Simulation summary

We ran HSE06+D3 on CH4 [I-43m] (remark: doubtful: two programs disagree under rev-vdW-DF2) and found that its volume per atom is 9 Å³ per atom.
When YTiSi [P4/nmm, tetragonal] is calculated with PET-OMat-S (machine-learned potential), the volume per atom is 21 Å³ per atom.
When MgHgZnSe3 [P3m1, trigonal] (-3% biaxial strain in the (11-20) plane) is calculated with DFT (r2SCAN), the volume per atom is 25 Å³ per atom.
We ran DFT (r2SCAN) on Ga3Al2AsSb4 [R3m, rhombohedral] (-2.4% uniaxial strain along [0001]) and found that its volume per atom is 28 Å³ per atom.
We ran hybrid DFT (HSE06) on CdZnSn2Sb4 [I-4, tetragonal] (at 4.5 GPa) and found that its volume per atom is 31 Å³ per atom.
We ran PET-MAD-S 1.6 (machine-learned potential) on CdMg3S2Te2 [Pm, monoclinic] and found that its volume per atom is 28 Å³ per atom.
When Cs2Ni4Se3S [Amm2, orthorhombic] is calculated with DFT (PBEsol), the volume per atom is 21 Å³ per atom.
When Ba2LaTaO6 [Fm-3m, cubic] is calculated with PET-OMat-S (machine-learned potential), the volume per atom is 17 Å³ per atom.
We ran HSE03 on ScTi2Nb3Mo3Ga3 [Cmm2, orthorhombic] and found that its volume per atom is 16 Å³ per atom.
When Li3LaAs2 [P-3m1, trigonal] is calculated with hybrid DFT (HSE06), the volume per atom is 19 Å³ per atom.
When VRh2Ir [Ama2] is calculated with DFT (r2SCAN), the volume per atom is 14 Å³ per atom.
When Rb2Sb2SSe3 [P1, triclinic] is calculated with PET-OMAD-S (machine-learned potential), the volume per atom is 35 Å³ per atom.
When Ba2Sb2O7 [C2/m, monoclinic] is calculated with DFT (PBEsol), the volume per atom is 20 Å³ per atom.
When zinc-blende GaSb [F-43m] (+1.5% biaxial strain in the (110) plane) is calculated with hybrid DFT (HSE06), the volume per atom is 30 Å³ per atom.
We ran PET-OMat-S (machine-learned potential) on Sr2BN2Br [R-3m] and found that its volume per atom is 22 Å³ per atom.
When ZrGa2Ge [I4/mmm] is calculated with PET-OMAD-S (machine-learned potential), the volume per atom is 17 Å³ per atom.
We ran hybrid DFT (HSE06) on Ba2CdBi2 [Cmc21, orthorhombic] and found that its volume per atom is 40 Å³ per atom.
We ran DFT (r2SCAN) on Cu2B2STe2Se [C2, monoclinic] and found that its volume per atom is 18 Å³ per atom.
When TaV2Si6 [C222, orthorhombic] is calculated with hybrid DFT (HSE06), the volume per atom is 13 Å³ per atom.
We ran DFT (r2SCAN) on LiInTe2 (lithium indium telluride) [P-3m1, trigonal] (+1.5% uniaxial strain along [11-20]) and found that its volume per atom is 28 Å³ per atom.
We ran HSEsol+SOC on Hf4GaSi [I422, tetragonal] and found that its volume per atom is 19 Å³ per atom.
When HfZrTiN3 [P3m1] is calculated with mBEEF, the volume per atom is 11 Å³ per atom.
When antiperovskite Sc3InN [Pm-3m, cubic] (-2% uniaxial strain along [111]) is calculated with DFT (r2SCAN), the volume per atom is 17 Å³ per atom. Experiment gives unstrained Sc3InN (Pm-3m) a volume of 17.60 Å³/atom (diffraction).
We ran hybrid DFT (HSE06) on NiPd2In3 [P-3m1, trigonal] and found that its volume per atom is 17 Å³ per atom.